Calculated properties

In the lab, LuH2 (Fm-3m) shows a formation enthalpy of -49.5 kcal/mol (from dissociation pressures). We ran DFT-PBE on fluorite-type LuH₂ (remark: doubtful: it includes the strain energy of another functional's geometry) and found that its formation energy is -0.69 eV per atom.

When TaNbC [P2/m] (under biaxial strain of +1% in the (001) plane) is calculated with DFT-PBEsol, the DOS near E_F (about ±0.2 eV) is 0.307 states/eV per atom, the E_strained − E_unstrained is 3.740 meV atom⁻¹ and the average of the two in-plane principal stresses (tension taken as positive) is 4.637 GPa.

When In₂Ga₃AlAs₆ [Cm] is calculated with DFT-PBEsol, the average volume per atom is 24.5 Å^3/atom.

Experimentally, unstrained WMoS4 (alloy, P63/mmc) has a smallest direct gap of 1.92 eV (80 K, reflectance). We ran optB88-vdW on WMoS4 [P-6m2] (+2% uniaxial strain along [11-20], other dimensions held) and found that its calculated min. direct gap is 1.355 eV.

When alpha-Sr₃P₂O₈ (under biaxial strain of +0.8% in the (0001) plane) is calculated with MACE-MPA-0 (machine-learned potential), the E_strained − E_unstrained is 0.881 meV atom⁻¹ and the average of the two in-plane principal stresses (tension taken as positive) is 1.318 GPa.

We ran PET-MAD-S 1.6 (machine-learned potential) on SiGe [P6₃/mmc] and found that its relative energy vs. the I4̄m2 polymorph is 53.56 meV atom⁻¹.

We ran MACE-MPA-0 (machine-learned potential) on WCrO₆ [P4/mmm] (remark: without LO-TO splitting) and found that its highest phonon wavenumber at q = 0 (without LO–TO splitting) is 719 cm-1.

We ran PET-OMat-S (machine-learned potential) on defect chalcopyrite ZnGa₂Se₄ (strained +1.5% in shear between [110] and [001]) and found that its E_strained − E_unstrained is 0.555 meV atom⁻¹ and its shear stress σ_s is 0.484 GPa.